According to DFT (PBE), a Ge$_{P}$ center (next to 1 Al and 3 In) in Al1 As2 In3 P2 in R3m (25% Ge) has a unit cell dimension a of 4.211 Å, a c lattice constant of 42.03 Å, a ⟨d⟩ from the doped site to its 4 NNs of 2.664 Å and an atomic volume change ΔΩ/Ω$_0$ of 1.792 %.

At the DFT (PBEsol) level, TaNbCN in R3m shows a unit cell dimension a of 3.125 Å, a c lattice constant of 15.37 Å, a mass per unit volume of 11.49 g cm⁻³, an avg. NN distance r$_{NN}$ of 2.179 Å and a closest atom–atom distance of 2.154 Å.

When B1 Ba1 Cu1 La1 O5 (P4bm) is measured, a = 5.574, c = 7.505 Å (diffraction). According to DFT (PBEsol), B1 Ba1 Cu1 La1 O5 in P4bm has a unit cell dimension a of 5.523 Å and a c lattice constant of 7.514 Å.

According to DFT (r2SCAN), Mg3Si2GeP6 in P31m has a unit cell dimension a of 6.736 Å, a c lattice constant of 6.611 Å, a mass per unit volume of 2.477 g cm⁻³, an avg. NN distance r$_{NN}$ of 2.283 Å and an average distance d$_{avg}$ from Mg to the 4 nearest atoms of 2.465 Å.

At the rev-vdW-DF2 level, a Pb$_{Bi}$ center (site 2 of 2) in Bi4 Sn1 Te7 in P-3m1 (8.33% Pb) shows a unit cell dimension a of 4.427 Å, a c lattice constant of 24.08 Å, a ⟨d⟩ from the doped site to its 6 NNs of 3.229 Å and an atomic volume change ΔΩ/Ω$_0$ of -0.716 %.

According to DFT (PBE), an Au$_{Pt}$ center in Pt1 Si1 Ti1 in F-43m (1 in 8) has a unit cell dimension a of 5.912 Å, a ⟨d⟩ from the doped site to its 8 NNs of 2.603 Å and an atomic volume change ΔΩ/Ω$_0$ of 0.788 %.

At the DFT (r2SCAN) level, Al1 In1 Se4 Zn1 in I-4 shows a unit cell dimension a of 5.592 Å and a c lattice constant of 11.50 Å.

At the DFT (PBEsol) level, Hf3 O8 Zr1 in Amm2 shows a unit cell dimension a of 3.570 Å, a lattice constant b of 7.139 Å and a c lattice constant of 10.30 Å.

According to DFT (r2SCAN), Ba2 Cu3 O8 Y1 in P4/mmm has a unit cell dimension a of 3.881 Å and a c lattice constant of 11.42 Å.

At the PBE+D3(BJ) level, SnMoS4 in C2/m shows a unit cell dimension a of 23.80 Å, a lattice constant b of 3.338 Å, a c lattice constant of 6.220 Å, a mass per unit volume of 4.746 g cm⁻³, an avg. NN distance r$_{NN}$ of 2.441 Å and a lattice angle β of the conventional cell of 103.8 degrees.

According to r2SCAN+rVV10, a Pb$_{Bi}$ center (site 2 of 2) in Bi4 Ge1 Te7 in P-3m1 (1 in 12) has a unit cell dimension a of 4.354 Å, a c lattice constant of 24.19 Å, a ⟨d⟩ from the doped site to its 6 NNs of 3.211 Å and an atomic volume change ΔΩ/Ω$_0$ of -0.599 %.

At the DFT (r2SCAN) level, a P$_{Se}$ center in Mg1 Na2 Se2 in Ibam (1 in 12) shows a unit cell dimension a of 6.976 Å, a lattice constant b of 11.47 Å, a c lattice constant of 6.275 Å, a ⟨d⟩ from the doped site to its 7 NNs of 2.927 Å and an atomic volume change ΔΩ/Ω$_0$ of -0.296 %.

When PtSi (Pnma) is measured, a = 5.93 Å (oP8, on the paper's own axes). According to DFT (PBEsol), orthorhombic PtSi in Pnma has a unit cell dimension a of 5.585 Å, a lattice constant b of 3.608 Å and a c lattice constant of 5.913 Å.

At the DFT (r2SCAN) level, ZrTiPt2Si4 in Pm shows a unit cell dimension a of 4.781 Å, a lattice constant b of 3.634 Å, a c lattice constant of 7.251 Å and a lattice angle β of the conventional cell of 90.51 degrees.

At the DFT (PBEsol) level, a Sn$_{Al}$ center (next to 2 As and 2 P) in Al3 As1 P2 in Imm2 (1 in 15) shows a unit cell dimension a of 3.931 Å, a lattice constant b of 11.84 Å, a c lattice constant of 5.536 Å, a ⟨d⟩ from the doped site to its 4 NNs of 2.568 Å and an atomic volume change ΔΩ/Ω$_0$ of 1.104 %.

At the DFT (PBEsol) level, N substituting for C in Si2CGe in P-4m2 (1 in 8) shows a unit cell dimension a of 3.452 Å, a c lattice constant of 5.008 Å, a ⟨d⟩ from the doped site to its 4 NNs of 1.993 Å and an atomic volume change ΔΩ/Ω$_0$ of 0.161 %.

At the DFT (r2SCAN) level, Co3 Ge2 Si1 Ti3 in P3 shows a unit cell dimension a of 6.056 Å and a c lattice constant of 3.750 Å.

According to DFT (PBEsol), Ge1 O8 Sn2 Zn2 in C2/m has a unit cell dimension a of 11.10 Å, a lattice constant b of 3.119 Å, a c lattice constant of 10.41 Å, a mass per unit volume of 5.584 g cm⁻³, an avg. NN distance r$_{NN}$ of 1.944 Å and a lattice angle β of the conventional cell of 110.1 degrees.

At the DFT (PBE) level, a Cl$_{S}$ center in Pb1 S1 in I4/mmm (under -0.5% of biaxial strain in the (001) plane, 1 in 16) shows a unit cell dimension a of 4.228 Å, a c lattice constant of 6.040 Å, a ⟨d⟩ from the doped site to its 6 NNs of 3.121 Å and an atomic volume change ΔΩ/Ω$_0$ of 0.397 %.

As measured, As1 Li1 Mn1 (LiMnP type, P4/nmm) has a density of 4.02 g/cm³ (measured density). At the DFT (PBEsol) level, As1 Li1 Mn1 in P4/nmm (remark: not the ground state) shows a unit cell dimension a of 3.820 Å, a c lattice constant of 6.145 Å, a mass per unit volume of 5.066 g cm⁻³, an avg. NN distance r$_{NN}$ of 2.425 Å and a closest atom–atom distance of 2.370 Å.

At the DFT (PBEsol) level, F4 Fe1 Mg1 in Cmmm shows a unit cell dimension a of 6.673 Å, a lattice constant b of 6.826 Å, a c lattice constant of 3.018 Å, a mass per unit volume of 3.772 g cm⁻³, an avg. NN distance r$_{NN}$ of 1.994 Å and a closest atom–atom distance of 1.981 Å.

According to r2SCAN+D3(BJ), Sb substituting for Sn in α-SnO in P4/nmm (25% Sb) has a unit cell dimension a of 3.758 Å, a c lattice constant of 4.585 Å, a ⟨d⟩ from the doped site to its 4 NNs of 2.167 Å and an atomic volume change ΔΩ/Ω$_0$ of -5.996 %.

At the PBE+D3(BJ) level, a Br$_{Se}$ center in Ga1 In1 Se1 Te1 in R3m (25% Br) shows a unit cell dimension a of 4.109 Å, a ⟨d⟩ from the doped site to its 3 NNs of 2.780 Å and an atomic volume change ΔΩ/Ω$_0$ of 3.071 %.

In experiments on Cu (Fm-3m), a = 3.615 Å (face-centered cubic, 300 K). At the DFT (PBEsol) level, fcc Cu shows a unit cell dimension a of 3.558 Å.